Calculated properties

Se (Pm-3m, no. 221), +3.6% biaxial strain in (001), no Poisson relaxation
functional: r2SCAN+D3(BJ)
calculated energy gap: 0.00 eV
measured: unstrained Se (P3121): band gap 1.74 eV

Cd2SeTe (P3m1), +2.25% biaxial strain in the (0001) plane
functional: LDA
remark: doubtful: the gap is so narrow that the bands may be crossed or inverted
calculated energy gap: 0.03 eV

Al2PAs (P-4m2, no. 115)
functional: PBE0
calculated energy gap: 2.63 eV

HfSSe (C2/m)
functional: HSE06@PBE
calculated energy gap: 1.18 eV

lead chloride PbCl2 (P4_2/mnm, no. 136)
functional: GW (G₀W₀@PBE)
calculated energy gap: 4.62 eV
measured: PbCl2 (orthorhombic, Pnma): band gap 4.86 eV (5 K, from n=1 and n=2 excitons, assumed hydrogenic, exciton series)

NaCa4AsO3 (P-6m2, no. 187)
functional: PBE0@PBE
calculated energy gap: 2.31 eV

orthorhombic ZnSb (Pbca)
functional: LDA
calculated energy gap: 0.00 eV
measured: band gap 0.5 eV (orthorhombic, indirect)

MgCdSe2 (P3m1), on the lattice of MgCdS2
functional: PBE
calculated energy gap: 1.70 eV

thallium iodide TlI, 2D sheet
functional: PBE
calculated energy gap: 2.71 eV

NbW3Ge2Si6 (Cm, no. 8)
functional: r2SCAN
calculated energy gap: 0.00 eV

InAlPAs (Pmm2, no. 25)
functional: HSE06@PBE
calculated energy gap: 1.80 eV

scandium niobium oxide ScNbO4 (P-4m2, no. 115), pressurized to 5 GPa
functional: GW (G₀W₀@PBE)
calculated energy gap: 2.94 eV
measured: ScNbO4 (P2/c): optical gap 4.8 eV (from a fit with excitons, not a Tauc plot, at room temperature, by diffuse reflectance, on a powder)

cubic BaTiO3 (Pm-3m)
functional: PBE
calculated energy gap: 1.74 eV
measured: band gap 3.41 eV (thermal gap from high-temperature equilibrium conductivity (above 600 C), conductivity minimum vs PO2)

chromium boride CrB2 (P6_3/mmc, no. 194), using the WB2 cell parameters
functional: r2SCAN+rVV10
calculated energy gap: 0.00 eV
measured: unstrained CrB2 (P6/mmm): band gap 0 eV (a metal, no gap)

ScSb3Se4Te2 (R3m, no. 160), +2% [0001] uniaxial strain
functional: PBE+D3(BJ)
calculated energy gap: 0.30 eV

Al2S3 (R-3c)
functional: HSEsol
calculated energy gap: 3.31 eV
measured: Al2S3 (P61): band gap 4.1 eV

gallium aluminum oxide Ga3AlO6 (Cm, no. 8)
functional: HSE06@PBE
calculated energy gap: 4.19 eV
measured: Al0.5Ga1.5O3 (alloy, monoclinic beta, C2/m): band gap 5.15 eV (film, XPS energy loss onset)

indium gallium oxide InGaO3 (R3c, no. 161), -0.8% [11-20] uniaxial strain
functional: HSE06@PBE
calculated energy gap: 3.36 eV
measured: unstrained InGaO3 (β-Ga2O3 type, C2/m): band gap 3.3 eV (approximate)

orthorhombic SiS2 (Ibam, no. 72), +2.4% biaxial strain in (001), no Poisson relaxation
functional: HSE06@PBE
calculated energy gap: 3.82 eV

CoBi2GeO6 (R3)
functional: LDA
calculated energy gap: 0.00 eV

Bi3SbTe6, 2D sheet, +0.5% uniaxial strain along the shortest lattice vector
functional: HSE06@PBE
calculated energy gap: 1.24 eV

TaNb2Ru9 intermetallic (Cmmm, no. 65), -0.8% isotropic strain within the (100) plane
functional: PBEsol
calculated energy gap: 0.00 eV

Ru2Cl3Br3 (Amm2, no. 38)
functional: PBE
calculated energy gap: 0.00 eV

CdZn2Te3 (P3m1)
functional: PBE
calculated energy gap: 0.75 eV